crystal; space group; system; theory; result; measured
tetragonal LaRuSb2; P4/nmm, No. 129; -; r²SCAN+rVV10; net moment 0.00 μB/atom; -
rhombohedral magnesium hafnate; R3c, No. 161; -; DD-RSH-CAM; calculated band gap by DD-RSH-CAM 8.38 eV; -
orthorhombic hafnium monosilicide(0 0 1) surface; Cmcm, No. 63; -; DFT-r2SCAN; surface energy 1.93 J/m2; -
tetragonal ordered Ga0.75Al0.25P; I-42m, No. 121; Ni-for-Al substitution; r²SCAN, against HSE06's band edges; "defect's donor level, below the conduction-band bottom 2.16 eV; defect's acceptor level, above the valence-band top 0.92 eV; defect's deepest level, from the nearer band edge 0.92 eV"; -
monoclinic Cs4Sb2O5; Cm, No. 8; -; HSE06+D3; energy of formation -1.57 eV/atom; -
tetragonal CuInSnSe4; I-4, No. 82; -; DFT-HSE06; volume 27.4 Å³/atom; -
orthorhombic MgTiN2; Pnma, No. 62; neutral vacancy on the N sublattice, N-rich; DFT-r2SCAN; defect formation energy 3.13 eV; -
Cd2Ge2As3P; C2; (10-1) surface; r²SCAN+rVV10; surface energy 0.87 J/m2; -
Y8CN3; R-3m; -; r²SCAN+rVV10; volume 21.4 Å³/atom; -
cubic ordered Mg0.25Hg0.75S; P-43m, No. 215; -; DFT-r2SCAN; bulk modulus 59 GPa; -
rhombohedral ThTaC2(10-14) surface; R-3m, No. 166; -; DFT-r2SCAN; adsorption energy of CO by r2SCAN -1.925 eV; -
monoclinic Lu5Pd4Si6; C2/m, No. 12; -; DFT-r2SCAN; calculated band gap 0.00 eV; -
orthorhombic LiMgVO4; Cmcm, No. 63; -; DD-r²SCANH; calculated band gap 6.53 eV; band gap = 3.43 eV (powder, UV-Vis diffuse reflectance)
hexagonal Sc2MgO; P63/mmc, No. 194; -; r²SCAN+rVV10; net moment 0.00 μB/atom; -
trigonal PrAl2Si2(0001) surface; P-3m1, No. 164; -; DFT-PBEsol; work function 4.35 eV; -
monoclinic Cu2HgSnSe3S; Cm, No. 8; -; r²SCAN+rVV10; volume 23.4 Å³/atom; -